DFT results

| formula | space group | system | method | volume [Å³ per atom] | observed |
|---|---|---|---|---|---|
| Pt2Se | No. 11 | - | r2SCAN+rVV10 | 18 | - |
| NiNb2F12 | R-3 | - | r2SCAN+U+rVV10 | 13 | - |
| In (indium) | No. 70 | NM calculation | r2SCAN meta-GGA | 27 | In (I4/mmm): volume 26.02 Å³/atom (diffraction) |
| CuAuGeSe3 | No. 9 | - | r2SCAN+rVV10 | 23 | - |
| BaMn3S4 | No. 36 | - | r2SCAN meta-GGA | 23 | - |
| ZnBe2Se3 | No. 5 | - | r2SCAN+rVV10 | 19 | - |
| NaFe4In2SbO12 | R3 | - | r2SCAN+U | 11 | - |
| Co2ZnGe | No. 225 | - | r2SCAN meta-GGA | 12 | - |